Computed values

[r2SCAN] Ni₅P [C2/m, No. 12]: calculated energy band gap = 0.00 eV
[HSE06] SnBF₄ [P2₁/c, No. 14]: calculated energy band gap = 0.00 eV
[r2SCAN] Hf₂Zr₃In [Pmc2₁, No. 26]: calculated energy band gap = 0.00 eV
[HSE06] SrCaCd₂O₄ [Cmmm, No. 65]: calculated energy band gap = 1.54 eV
[HSE06] C₁₆H₁₅N₃O [P-1, No. 2]: calculated energy band gap = 3.50 eV
[HSE06] silver(I) telluride [P4/nmm, No. 129]: calculated energy band gap = 0.00 eV [measured: Ag2Te (P21/c): band gap 0.06 eV]
[r2SCAN] Sr2BiMgO6 [P21/c]: calculated energy band gap = 0.00 eV
[HSE06] Rb₆I₅Br [C2/m, No. 12]: calculated energy band gap = 4.93 eV
[r2SCAN] CsIrP₄O₁₂ [P2₁, No. 4]: calculated energy band gap = 2.95 eV
[HSE06] C9H11NO5 [P21]: calculated energy band gap = 5.91 eV
[HSE06] Na3Bi2UTe6 [C2/m]: calculated energy band gap = 1.61 eV
[HSE06] BaAg₈S₅ [P2₁/m, No. 11]: calculated energy band gap = 1.32 eV
[HSE06] KH2SeI [Pmma]: calculated energy band gap = 4.65 eV
[HSE06] ThH₂Br₂ [R-3m, No. 166]: calculated energy band gap = 3.72 eV
[HSE06] Sr₂SnSbAs [P2₁/m, No. 11]: calculated energy band gap = 0.73 eV
[HSE06] Np2PuO6 [Immm]: calculated energy band gap = 2.25 eV
[HSE06] bismuth triselenide [P-3m1, No. 164]: calculated energy band gap = 0.94 eV [measured: Bi2Se3 (R-3m): band gap 0.3 eV (298 K)]
[HSE06] (C₆H₁₂N₁₀)Cl₂ [P-1, No. 2]: calculated energy band gap = 3.01 eV
[r2SCAN] Sr2Pt2Zn [C2/c]: calculated energy band gap = 0.00 eV
[HSE06] K₃BiSc₂Se₆ [C2/m, No. 12]: calculated energy band gap = 2.89 eV
[HSE06] Cu₂MnV₃(PO₄)₆ [P1, No. 1]: calculated energy band gap = 0.06 eV
[HSE06] Zn₂Pt₃O₈ [C2/m, No. 12]: calculated energy band gap = 2.79 eV
[r2SCAN] Ca2Cu5Al12 [R-3m]: calculated energy band gap = 0.00 eV
[HSE06] PdAlCrO₆ [P4₂nm, No. 102]: calculated energy band gap = 0.90 eV
[HSE06] Li₂UCl₅ [Pmmn, No. 59]: calculated energy band gap = 3.06 eV
[r2SCAN] K2Li12Te7 [P-3]: calculated energy band gap = 2.74 eV
[HSE06] KZnInF₆ [P-31c, No. 163]: calculated energy band gap = 6.76 eV
[r2SCAN] NaBa2CuH6 [Fm-3m]: calculated energy band gap = 1.08 eV
[HSE06] barium monoxide [Pm-3n, No. 223]: calculated energy band gap = 2.10 eV [measured: BaO (NaCl structure, Fm-3m): band gap 3.98 eV (2 K, direct, at X)]
[HSE06] Pt4CuAu [P4/mmm]: calculated energy band gap = 0.00 eV
[HSE06] Sr₄Nb₂O₉ [P-1, No. 2]: calculated energy band gap = 3.04 eV
[r2SCAN] MgNiPt2 [I4/mmm]: calculated energy band gap = 0.00 eV